r2SCAN+D3(BJ) gives Br2 H6 S1 Se1 (R3m, #160) (remark: doubtful: it relaxed to a cell whose proportions differ from the given one's by over 8%) a computed energy gap of 4.73 eV.
GGA-PBEsol predicts that Hf1 Na1 Nb1 O6 Sr1 (F-43m, #216) (under biaxial strain of +3% in the (001) plane) (remark: doubtful) has a direction-averaged hole mass mh (harmonic mean) of 1.509 m_0.
PET-MAD-S 1.6 (machine-learned potential) predicts that Al1 In3 N6 Sc2 (P3m1, #156) (under biaxial strain of +3.6% in the (0001) plane) has a volume per atom of 12.0 Å³ per atom.
GGA-PBEsol predicts that Eu3 Hg1 S1 Te3 (R3m, #160) has a lattice constant a of 4.336 Å, a unit-cell edge length c of 43.20 Å, a mass per unit volume of 7.586 g/cm³, an average nearest-neighbour interatomic distance of 3.042 Å, a minimum first-shell coordination distance d_min of Hg of 3.056 Å and a longest Hg–neighbour distance in the first coordination sphere of 3.073 Å.
Stillinger-Weber (force field) predicts that ZnHgSeTe (P3m1) has a lowest optical phonon frequency at Γ (imaginary shown as negative) of 22.04 cm^-1.
r²SCAN predicts that RbInI4O12 (C2) (+0.5% biaxial strain in the (001) plane) has a me* of 1.61 m_0.
GAM predicts that Hg3 Se2 Te1 (Cmc21, #36) has an E_f of -0.05 eV/atom.
WC gives ScCoC2 (P4/nmm) a density of states N(E) averaged over approximately EF ± 0.2 eV of 0.176 states/eV per atom.
Hartree-Fock gives Ca1 Mg1 O10 Ti4 (Amm2, #38) a volume per atom of 14.1 Å³ per atom.
PET-OMat-S (machine-learned potential) gives Ni1 Pt2 Y1 (P4/mmm, #123) a G_VRH of 64.89 GPa, a Young's modulus (Voigt–Reuss–Hill average) of 170.3 GPa, a C11 of 207.2 GPa, a C12 of 117.8 GPa, a C13 of 122.8 GPa and a C33 of 221.3 GPa.
TPSS gives Co3 W1 (Pm-3n, #223) a density of states N(E) averaged over approximately EF ± 0.2 eV of 0.792 states/eV per atom, an electron spin polarization in an energy window around EF of -74.06 % and a maximum spin magnetic moment on a single atom of 0.969 μ_B.
GGA-PBEsol predicts that Al3 Cu1 Rh4 (Pmmm, #47) (pressurized to 4.5 GPa) has a volume per atom of 12.7 Å³ per atom.
GGA-PBEsol predicts that CaSnC2O6 (R-3) (+3% biaxial strain in the (0001) plane) (remark: doubtful) has a me* of 1.17 m_0.
GGA-PBEsol predicts that La1 Mn1 Ru1 Si2 (C2, #5) has a density of states N(E) averaged over approximately EF ± 0.4 eV of 0.678 states/eV per atom, an electron spin polarization in an energy window around EF of -24.54 %, a maximum spin magnetic moment on a single atom of 2.068 μ_B and a total-energy difference E − E(ordered I-4m2) of 13.84 meV/atom.
In experiments on unstrained Cu4O3 (I41/amd), a = 5.837, c = 9.932 Å. In experiments on unstrained Cu4O3 (paramelaconite, tetragonal, I41/amd), the density is 6.04 g/cm³. r²SCAN predicts that paramelaconite (Cu4O3) (under biaxial strain of -0.8% in the (110) plane) has a lattice constant a of 5.822 Å, a unit-cell edge length c of 9.766 Å, a mass per unit volume of 6.064 g/cm³, an average nearest-neighbour interatomic distance of 1.856 Å, a minimum first-shell coordination distance d_min of Cu of 1.823 Å and a longest Cu–neighbour distance in the first coordination sphere of 1.981 Å.
HISS gives Co2 Ga1 Ir2 Mn2 Si1 (P-4m2, #115) (+1.5% (001) biaxial strain, out-of-plane dimension fixed) a net spin moment of 1.32 μB per atom.